First-principles data

PET-MAD-S 1.6+D3(BJ) (machine-learned potential) run on orthorhombic SiS₂ (space group Ibam), uniaxial [010] strain of -2.25% finished: mean atomic volume = 25 Å3/atom; vs measured: unstrained SiS2 (Ibam): volume = 24.96 Å³/atom (diffraction)